Formula	Space group	Case	Method	Remark	Result	measured
lithium niobium oxide (Li₇NbO₆)	R3, #146	+3% (101̄0) biaxial strain, out-of-plane dimension fixed	GGA-PBEsol	-	hole effective mass mh* harmonically averaged over directions 1.281 m_0; elastic strain energy 10.14 meV atom⁻¹; average of the two in-plane principal stresses (tension taken as positive) 6.152 GPa	-
Ag3Sb	P-6m2	+1% biaxial strain in the (0001) plane	GGA-PBEsol	-	unit cell dimension a 3.097 Å; unit cell dimension c 9.337 Å; crystal density 9.537 g/cm3; mean nearest-neighbour distance 2.885 Å; shortest center-to-vertex distance in the Ag coordination polyhedron 2.829 Å; first-shell Ag bond distance (max.) 3.097 Å	unstrained Ag3Sb (dyscrasite, Pmm2): density = 9.75 g/cm³ (X-ray density from cell)
ε-iron monosilicide	-	[001] axis strained uniaxially by +2.4%	HSE06 hybrid DFT	doubtful: the step to a band edge, which was taken from another method's bands, may not hold here	computed band gap 1.41 eV	unstrained FeSi (B20 (ε), P213): band gap = 0.05 eV
intermetallic LuNi₄Sn	F4̄3m, #216	+1.5% (001) biaxial strain, out-of-plane dimension fixed	GGA-PBE	-	average DOS within approximately ±0.2 eV of the Fermi level 0.921 states/eV per atom; elastic strain energy 5.612 meV atom⁻¹; average of the two in-plane principal stresses (tension taken as positive) 4.186 GPa	-
ordered CdSe₀.₅S₀.₅	P4̄m2, #115	under biaxial strain of +0.75% in the (001) plane	GGA-PBEsol	-	computed band gap 0.68 eV	-
rhombohedral chromic chloride	-	-	rVV10	-	magnetic moment 0.00 μB per atom	saturation moment per atom = 0.75 μB (rhombohedral low-temperature phase, in a saturating field, 2 K, magnetization)
magnesium chromium nickel oxide (MgCrNiO₄)	Pmmn, #59	-	PBE+U	-	E_form -2.03 eV atom⁻¹	-
alpha-cristobalite silicon(IV) oxide	P4₁2₁2, #92	-	rigid-ion Morse (force field)	doubtful	total energy with respect to the Pna21 structure -10.75 meV atom⁻¹	-
MgZn2O3	P3m1	at 6 GPa	GW (G0W0@PBE)	-	computed Eg^dir 2.769 eV	MgZn2O3 (alloy, P63mc): band gap = 3.99 eV (film, optical transmission)
rock-salt zirconium(IV) carbide	Fm3̄m, #225	-	r2SCAN meta-GGA	-	average volume per atom 13.0 Å3/atom	volume = 12.98 Å³/atom (298 K, diffraction)
YRbOTe	Pmm2, #25	-	GGA-PBE	without LO-TO splitting	highest-frequency Γ mode without LO–TO splitting 372 1/cm	-
BiHfSrKO₆	F4̄3m, #216	-	GGA-PBEsol	-	average volume per atom 14.1 Å3/atom	-
Cs2SeBr6	Fm-3m	-	DFT-LDA	-	computed band gap 1.64 eV	-
AlCu	P4/mmm	+1% biaxial strain in the (110) plane	GGA-PBEsol	-	average volume per atom 13.3 Å3/atom	unstrained AlCu (C2/m): volume = 14.03 Å³/atom (diffraction)
VCuOTe	P4/nmm, #129	-	CHGNet 0.3.0 (machine-learned potential)	-	lowest optical-branch frequency at the BZ center (negative for an imaginary mode) -129.6 1/cm	-
zinc-blende indium monoantimonide	F4̄3m, #216	-	DFT-LDA	-	K0 46 GPa	bulk modulus = 46.6 GPa (300 K, from measured elastic constants)